First-principles data

Q: What does rVV10 give for Lu₂S₂BrI (space group Pmm2, no. 25)?
A: The min. optical phonon freq. at Γ (imag. as negative) is 43.87 cm-1.

Task: estimate the DFT (PBEsol) result for Ga₂PAs (space group P3m1, no. 156) (+1.12% [11-20]/[1-100] shear strain).
Answer: min. optical phonon freq. at Γ (imag. as negative) 40.27 cm-1

Task: estimate the r2SCAN+SOC result for YPdZnSi₂ (space group I-4m2, no. 119).
Answer: volume per atom 17 Å3/atom

Q: What does HSE06 hybrid DFT give for LiFeF₄ (space group Cmmm, no. 65) (+0.8% [100] uniaxial strain)?
A: The frequency of the highest optical mode at Γ in the computed cell is 543.7 cm-1, the maximum local spin moment is 4.228 μB, the strain-induced change in total energy is 0.357 meV/atom and the longitudinal stress in uniaxial tension (+) or compression (−) is 1.277 GPa.

Task: estimate the r2SCAN+SOC result for BiInF₄ (space group C2/c, no. 15).
Answer: E_form -2.2 eV/atom

Task: estimate the SCAN+rVV10 result for SbS₂ (space group C2/m, no. 12) (+1% (001) biaxial strain).
Answer: strain-induced change in total energy 1.205 meV/atom and mean biaxial stress (tension positive) 0.912 GPa

Q: What does DFT-LDA give for silicon carbide (SiC) (space group P-6m2, no. 187) (at 4 GPa)?
A: The volume per atom is 12 Å3/atom.
In the lab, SiC (R3m) at ambient pressure shows a volume of 10.33 Å³/atom (diffraction).

Q: What does r2SCAN meta-GGA give for bismuth dioxide (BiO₂) (space group C2/c, no. 15) (+3% [001] uniaxial strain)?
A: The strain-induced change in total energy is 3.233 meV/atom and the longitudinal stress in uniaxial tension (+) or compression (−) is 2.003 GPa.

Q: What does r2SCAN meta-GGA give for MgZr₂Sn (space group I4/mmm, no. 139)?
A: The resistivity–mean free path product in the basal plane is 12.69 10⁻¹⁶ Ω m² and the ρ0 × λ (∥ c) is 38.27 10⁻¹⁶ Ω m².

Task: estimate the r2SCAN+SOC result for Zr₂Ta₂SiGe (space group Imma, no. 74) (-1% (001) biaxial strain).
Answer: near-Fermi-level density of states (DOS, window half-width ≈ 0.4 eV) 0.373 states/eV per atom, strain-induced change in total energy 4.304 meV/atom and mean biaxial stress (tension positive) -3.840 GPa

Task: estimate the DFT (PBEsol) result for LiAlTe2 (space group P-3m1).
Answer: bulk modulus B0 41 GPa

Task: estimate the MACE-MPA-0 (machine-learned potential) result for palladium silicide (Pd₂Si) (space group P4/nmm, no. 129).
Answer: E_form -0.6 eV/atom
As measured, Pd2Si (P-62m) has a formation enthalpy of -240 kJ/mol (298 K).

Q: What does SG4 give for KZrF₅ (space group Immm, no. 71) (-1.5% (001) biaxial strain)?
A: The calculated E_gap is 6.1 eV.

Task: estimate the HSEsol result for CaCd3O4 (space group Pmmm).
Answer: volume per atom 13 Å3/atom

Q: What does vdW-DF2 give for RuCuGa₂ (space group P4/mmm, no. 123) (constrained to the RuIrGa₂ lattice)?
A: The calculated E_gap is 0.0 eV.

Task: estimate the DFT (PBEsol) result for BaPdZnIn (space group R3m).
Answer: volume per atom 26 Å3/atom